First-principles data

r2SCAN run on NaMnGe (P4/nmm) finished: density = 3.84 g/cm³, energy above competing phases = -19 meV/atom, cohesive energy = 2.91 eV/atom, states at Fermi level = 0.39 per eV per atom
r2SCAN run on La5Ru19As12 (P-62m) finished: bulk modulus = 185 GPa
r2SCAN run on AgGaS2 (Pna21), (110) surface finished: surface energy = 0.46 J/m²
r2SCAN+rVV10 run on KAg2AsSe4 (I-42m) finished: calculated band gap = 0.17 eV
r2SCAN+rVV10 run on Bi4As2S3 (P-3m1) finished: density = 7.57 g/cm³, energy above competing phases = 60 meV/atom, cohesive energy = 3.05 eV/atom
PBEsol run on Y6Pd2Zn (Immm) finished: energy of formation = -0.48 eV per atom
PBEsol ΔSCF, scaled to measurement run on Ba3Sc4O9 (R-3m), site: Ba2 finished: estimated energy of Ce³⁺'s lowest 4f-5d absorption = 2.92 eV
RPBE run on famatinite-type Cu3SbSe4 (102) surface finished: adsorption energy of H by RPBE = -0.17 eV, adsorption energy of OOH by RPBE = 4.127 eV, adsorption energy of H less that of OOH by RPBE = -4.30 eV
r2SCAN run on α-gadolinium molybdate (010) surface, atoms: as cut, against: GaAs finished: semilocal ionisation energy = 7.78 eV, semilocal electron affinity = 4.15 eV, barrier for electrons from GaAs without a hybrid = 0.01 eV, barrier for holes from GaAs without a hybrid = 2.66 eV, limiting barrier from GaAs without a hybrid = 0.01 eV
HSE06 run on CdZn15Ge16P32 (I-4) finished: calculated band gap = 1.90 eV
r2SCAN+U run on Mn3O2F4 (P42/mnm) finished: bulk modulus = 104 GPa
HSE06 run on c-zirconium(IV) nitride (I-43d) finished: net moment = 0.00 μB per atom